DFT results

r2SCAN gives orthorhombic barium hafnium rhenium oxide (Ba3HfRe2O9) (space group #65) a formation energy per atom of -2.76 eV/atom.
PBE gives orthorhombic BaAg2SiTe4 (space group #23) a theoretical density of 5.60 g/cm³, a cohesive energy of 3.18 eV/atom and a DOS at EF of 0.02 per eV per atom.
PBE predicts that orthorhombic calcium magnesium silicide (space group #62) has a formation energy per atom of -0.44 eV/atom.
r2SCAN+U gives rhombohedral lithium zinc manganese fluoride (Li2ZnMnF6) (space group #148) a total magnetic moment per atom of 0.00 μ_B/atom.
r2SCAN gives monoclinic lithium magnesium aluminum oxide (LiMgAlO3) (space group #12) a formation energy per atom of -2.95 eV/atom.
HSE06 predicts that orthorhombic ZnLaNS (space group #36) has an atomic volume of 17.6 Å^3/atom.
r2SCAN+rVV10 predicts that tetragonal cesium potassium gold oxide (CsK2AuO) (space group #140) has a calculated smallest direct gap of 0.31 eV.
PBE predicts that tetragonal iron monophosphide (space group #131) has a total magnetic moment per atom of 0.00 μ_B/atom.
PBE gives CsReO4 (space group I41/a) a theoretical density of 4.60 g/cm³, an energy above the lowest-energy combination of other phases of -269 meV per atom and a cohesive energy of 5.47 eV/atom. In experiments on CsReO4 (orthorhombic H0_4, Pnma), the density is 4.99 g/cm³.
r2SCAN+rVV10 predicts that KTlTe2 (space group I4/mcm) has a calculated band gap Eg of 0.21 eV.
HSEsol predicts that tetragonal lithium mercury aluminum chloride (LiHgAlCl4) (space group #82) has a total magnetic moment per atom of 0.00 μ_B/atom.
r2SCAN+U+rVV10 predicts that tetragonal calcium vanadium oxide (CaVO3) (space group #99) has a theoretical density of 4.13 g/cm³ and an energy above the lowest-energy combination of other phases of 73 meV per atom. When CaVO3 (perovskite type, Pnma) is measured, the density is 4.291 g/cm³ (X-ray cell volume).
r2SCAN gives Co2C (space group Pnnm) a total magnetic moment per atom of 0.00 μ_B/atom.
r2SCAN gives monoclinic Fe2Rb6Ge5As7 (space group #8) a formation energy per atom of -0.34 eV/atom.
r2SCAN+rVV10 gives elpasolite BiNaCs2F6 (space group #225) an atomic volume of 18.7 Å^3/atom. Experimentally, it has a volume of 19.40 Å³/atom (diffraction).
r2SCAN+rVV10 predicts that hexagonal barium selenide (space group #194) has a formation energy per atom of -2.21 eV/atom. As measured, BaSe (Fm-3m) has a formation enthalpy of -89 kcal/mol, or -1.93 eV/atom (298.15 K).
PBE gives Rb2Sn2O3 (space group I213) an atomic volume of 24.5 Å^3/atom. In the lab, Rb2Sn2O3 (R-3m) shows a volume of 23.07 Å³/atom (diffraction).
r2SCAN+rVV10 predicts that spinel MgSc2Se4 (space group Fd-3m) has an atomic volume of 24.7 Å^3/atom.
r2SCAN gives triclinic RbSO4F (space group #2) a theoretical density of 3.08 g/cm³, an energy above the lowest-energy combination of other phases of 287 meV per atom and a cohesive energy of 3.69 eV/atom.
r2SCAN gives orthorhombic titanium iridium germanide (TiIrGe) (space group #62) a total magnetic moment per atom of 0.00 μ_B/atom.
r2SCAN predicts that tetragonal europium chromium osmium silicide (EuCr2Os4Si2) (space group #139) has a site magnetic moment (max.) of 6.59 Bohr magnetons, a spontaneous magnetization of 0.37 T and an absolute DOS spin polarization at EF of 13 %.
r2SCAN predicts that rhombohedral lithium scandium sulfide (LiScS2) (space group #166) has a total magnetic moment per atom of 0.00 μ_B/atom.
r2SCAN+rVV10 gives monoclinic Th2ICl7 (space group #5) a total magnetic moment per atom of 0.00 μ_B/atom.
r2SCAN gives orthorhombic K3OCl (space group #63) a total magnetic moment per atom of 0.00 μ_B/atom.